First-principles data

Calculations on Sn₃Cd₃SSe₅ [P3m1, #156] with DFT-r2SCAN yield a ρ_calc of 4.823 g/cm3, a mean nearest-neighbor separation of 2.713 Å, an a-axis lattice constant of 4.299 Å, a cell length c of 24.10 Å and an average Sn-site bond length (4 nearest neighbors) of 2.892 Å.

With DFT-r2SCAN, we obtain for Y₂Cu₄Pb₅ [I4/mmm, #139] a ρ_calc of 9.780 g/cm3, a mean nearest-neighbor separation of 2.854 Å, an a-axis lattice constant of 4.519 Å, a cell length c of 24.41 Å and a mean distance between the Pb site and its first-shell neighbors of 3.025 Å.

With DFT-r2SCAN, we obtain for ScB₃N₄ [Cm, #8] a ρ_calc of 3.232 g/cm3, a mean nearest-neighbor separation of 1.550 Å, an a-axis lattice constant of 9.124 Å, a cell parameter along the b axis of 2.642 Å, a cell length c of 5.907 Å and an interaxial angle β in the conventional cell of 105.7 °.

With DFT-r2SCAN, we obtain for ordered Sn₀.₅Ge₀.₅Se₀.₅Te₀.₅ [R-3m, #166] (R-3m-type order, 12% pairs of dissimilar atoms) a ρ_calc of 6.128 g/cm3, a mean nearest-neighbor separation of 2.956 Å, an a-axis lattice constant of 4.240 Å and a cell length c of 83.10 Å.

With DFT-r2SCAN, we obtain for Co8Ge [I4/mmm] a ρ_calc of 9.007 g/cm3, a mean nearest-neighbor separation of 2.441 Å, an a-axis lattice constant of 7.514 Å, a cell length c of 3.554 Å and an average Co-site bond length (12 nearest neighbors) of 2.503 Å.

With DFT-r2SCAN, we obtain for TiCu₅As [P4/mmm, #123] a ρ_calc of 7.490 g/cm3, a mean nearest-neighbor separation of 2.529 Å, an a-axis lattice constant of 3.745 Å, a cell length c of 6.965 Å and a mean distance between the Cu site and its first-shell neighbors of 2.613 Å.

With r²SCAN+rVV10, we obtain for Mn₂MoSeTe₅ [Cm, #8] (remark: doubtful) a ρ_calc of 6.574 g/cm3, a mean nearest-neighbor separation of 2.640 Å, an a-axis lattice constant of 6.426 Å, a cell parameter along the b axis of 11.14 Å, a cell length c of 6.871 Å and an interaxial angle β in the conventional cell of 108.6 °.

With DFT-r2SCAN, we obtain for Ta2GaC [R-3m] a ρ_calc of 12.82 g/cm3, a mean nearest-neighbor separation of 2.336 Å, an a-axis lattice constant of 3.121 Å, a cell length c of 20.43 Å and an average Ta-site bond length (3 nearest neighbors) of 2.167 Å. In experiments on Ta2GaC (P63/mmc), the density is 13.01 g/cm³ (X-ray diffraction).

Calculations on scheelite-type PbWO₄ with DFT-PBEsol yield a ρ_calc of 8.501 g/cm3, a mean nearest-neighbor separation of 1.925 Å, an a-axis lattice constant of 5.457 Å, a cell length c of 11.94 Å and an average Pb-site bond length (8 nearest neighbors) of 2.609 Å. Measurements on it find a density of 8.24 g/cm³ (stolzite, tetragonal, 298 K) and a = 5.445, c = 12.05 Å (diffraction).

Calculations on La3AlO6 [R-3] (at 9 GPa) with DFT-r2SCAN yield a ρ_calc of 6.748 g/cm3, a mean nearest-neighbor separation of 2.038 Å and an average La-site bond length (6 nearest neighbors) of 2.431 Å.

With DFT-r2SCAN, we obtain for PtF₂ [P4₂/mnm, #136] (remark: doubtful: a missing or small moment may come from starting with too little spin, or none) a ρ_calc of 9.244 g/cm3, a mean nearest-neighbor separation of 2.034 Å, an a-axis lattice constant of 4.676 Å, a cell length c of 3.829 Å and an average Pt-site bond length (6 nearest neighbors) of 2.211 Å.

Calculations on Rb₄AgI₅ [Immm, #71] with DFT-PBEsol yield a ρ_calc of 4.199 g/cm3, a mean nearest-neighbor separation of 3.388 Å, an a-axis lattice constant of 4.730 Å, a cell parameter along the b axis of 7.121 Å, a cell length c of 25.46 Å and an average Ag-site bond length (6 nearest neighbors) of 3.223 Å.

With DFT-PBEsol, we obtain for In₅CN₄ [I4/m, #87] a ρ_calc of 8.348 g/cm3, a mean nearest-neighbor separation of 2.313 Å, an a-axis lattice constant of 7.397 Å, a cell length c of 4.669 Å and an average In-site bond length (6 nearest neighbors) of 2.338 Å.

With DFT-HSE06, we obtain for ordered Lu₂Si₁.₅Ge₀.₅O₇ [R-3m, #166] a ρ_calc of 8.110 g/cm3, a mean nearest-neighbor separation of 1.886 Å, an a-axis lattice constant of 6.784 Å, a cell length c of 16.66 Å and a mean distance between the Lu site and its first-shell neighbors of 2.306 Å.

With DFT-r2SCAN, we obtain for Rh₂SiAs [Pmc2₁, #26] a ρ_calc of 8.714 g/cm3, a mean nearest-neighbor separation of 2.406 Å, an a-axis lattice constant of 3.514 Å, a cell parameter along the b axis of 6.101 Å, a cell length c of 5.489 Å and an average Si-site bond length (6 nearest neighbors) of 2.487 Å.

With r²SCAN+D3(BJ), we obtain for AlP₂N₃ [P-3m1, #164] a ρ_calc of 3.020 g/cm3, a mean nearest-neighbor separation of 1.796 Å, an a-axis lattice constant of 3.094 Å, a cell length c of 17.36 Å and an average P-site bond length (3 nearest neighbors) of 1.800 Å.

With DFT-r2SCAN, we obtain for Ni₂TlSe₂ [I4/mmm, #139] a ρ_calc of 7.917 g/cm3, a mean nearest-neighbor separation of 2.561 Å, an a-axis lattice constant of 3.878 Å, a cell length c of 13.38 Å and an average Ni-site bond length (8 nearest neighbors) of 2.546 Å. When it is measured, a = 3.87, c = 13.43 Å (ThCr2Si2-type tetragonal, 300 K, powder XRD).

Calculations on Ti₂PdNiSi₄ [Pm, #6] with DFT-r2SCAN yield a ρ_calc of 5.434 g/cm3, a mean nearest-neighbor separation of 2.440 Å, an a-axis lattice constant of 5.862 Å, a cell parameter along the b axis of 2.919 Å, a cell length c of 6.666 Å and an interaxial angle β in the conventional cell of 90.25 °.

With DFT-r2SCAN, we obtain for In₄NAs₃ [P3m1, #156] a ρ_calc of 5.787 g/cm3, a mean nearest-neighbor separation of 2.460 Å, an a-axis lattice constant of 4.127 Å, a cell length c of 13.58 Å and an average As-site bond length (4 nearest neighbors) of 2.599 Å.

Calculations on ordered Ta₃Ga₀.₅Al₀.₅ [P-6m2, #187] with DFT-r2SCAN yield a ρ_calc of 14.07 g/cm3, a mean nearest-neighbor separation of 2.875 Å, an a-axis lattice constant of 5.796 Å, a cell length c of 4.798 Å and an average Ta-site bond length (12 nearest neighbors) of 2.910 Å.

With DFT-PBEsol, we obtain for Zn2MnWO6 [P21/c] a ρ_calc of 7.334 g/cm3, a mean nearest-neighbor separation of 1.952 Å, an a-axis lattice constant of 5.191 Å, a cell parameter along the b axis of 5.202 Å, a cell length c of 9.283 Å and an interaxial angle β in the conventional cell of 122.8 °.

With DFT-r2SCAN, we obtain for CuHgGe₂P₃As [P1, #1] a ρ_calc of 5.690 g/cm3, a mean nearest-neighbor separation of 2.331 Å, an a-axis lattice constant of 5.545 Å, a cell parameter along the b axis of 5.581 Å, a cell length c of 6.686 Å and an average Cu-site bond length (4 nearest neighbors) of 2.296 Å.

Calculations on ZnAl₄Sb₄S [R3m, #160] with DFT-HSE06 yield a ρ_calc of 4.155 g/cm3, a mean nearest-neighbor separation of 2.562 Å, an a-axis lattice constant of 4.298 Å, a cell length c of 51.88 Å and an average Sb-site bond length (4 nearest neighbors) of 2.647 Å.

Calculations on ZrAl₅C₄ [P3m1, #156] with DFT-r2SCAN yield a ρ_calc of 3.593 g/cm3, a mean nearest-neighbor separation of 2.081 Å, an a-axis lattice constant of 3.182 Å, a cell length c of 14.45 Å and a mean distance between the Al site and its first-shell neighbors of 2.137 Å.